First-principles data

HSE06@PBE run on SiSn (P63mc), (10-10) surface, 11.0 Å film, hydrogen-capped finished: theoretical energy band gap = 1.34 eV
DFT-PBEsol run on Tl2BiSbSe4 (C2/m), (010) surface plane, t_film = 6.3 Å finished: theoretical energy band gap = 0.00 eV
GFN1-xTB (tight binding) run on Si5Ge3 (P-43m) finished: transverse elastic wave velocity in the polycrystal = 3.559 km s⁻¹, θ_D from the mean sound velocity = 416.0 K
HSE06@PBE run on AlPO4 (I-4), (100) surface plane, t_film = 5.1 Å finished: theoretical min. direct gap = 7.311 eV
DFT (LDA) run on In2AlGaN4 (Pm) finished: a = 5.375 Å, cell parameter along the b axis = 3.290 Å, lattice constant c = 5.757 Å
MACE-MPA-0 (machine-learned potential) run on HfNiSi (I-4m2), neutral Ni_i, -0.75% biaxial strain in the (001) plane of the ordered structure, 24-atom supercell, referenced to the pure elements finished: energy of formation = 0.04 eV
DFT-PBEsol run on Sr2HfZrO6 (I4/m), (100) surface plane, t_film = 11.5 Å finished: E_surf = 1.25 J/m2
DFT-PBEsol run on WGeSi (I4mm), (110) surface plane, t_film = 4.6 Å finished: DOS near E_F (about ±0.2 eV) = 0.900 states/eV per atom
DFT-PBEsol run on Cs2HgCl4 (P21) finished: a = 7.404 Å, cell parameter along the b axis = 7.337 Å, lattice constant c = 9.707 Å, theoretical density = 4.071 g cm⁻³, mean nearest-neighbour distance = 2.757 Å, lattice parameter β (conventional cell) = 109.8 degrees
PET-MAD-S 1.6 (machine-learned potential) run on 3C-GaP, (110) surface plane, t_film = 11.7 Å finished: E_surf = 0.88 J/m2 [experiment: surface energy 1.9 J/m² (zinc-blende, (110) face)]
revPBE+D3(BJ) run on InGa3Sb4 (R3m), Hg_Ga (site 2 of 3), 1/12 substitution (remark: doubtful: it includes the strain energy of another functional's geometry) finished: ΔE_sub = 0.88 eV
DFT-HSE06 run on ScGaS3 (P3m1), atomically thin sheet, 1-layer-thick film finished: theoretical energy band gap = 2.01 eV
PET-MAD-S 1.6 (machine-learned potential) run on rock-salt CsF (Fm-3m) finished: V/N = 27.2 Å^3/atom [experiment: volume 27.11 Å³/atom (diffraction)]
DFT-PBE run on B2NP (R3m) finished: theoretical widest DOS gap near the Fermi level E_F = 0.220 eV, theoretical E_gap (HOMO-LUMO) = 0.220 eV
HSEsol run on TiWO5 (Pmn21), (100) surface plane, t_film = 9.5 Å finished: theoretical energy band gap = 2.39 eV
PET-MAD-S 1.6 (machine-learned potential) run on In4Ga2AsP2Sb3 (P1) finished: shear modulus (VRH average) = 28.24 GPa, VRH Young's modulus = 71.94 GPa, maximum zone-centre vibrational frequency of the computational cell = 319.7 cm⁻¹, In4Ga2P3Sb3–In4Ga2As3Sb3 mixing energy (C2 endmembers as reference) = -0.715 meV atom⁻¹, Poisson's ratio (Voigt–Reuss–Hill average) = 0.274, empirically predicted hardness H_V = 4.264 GPa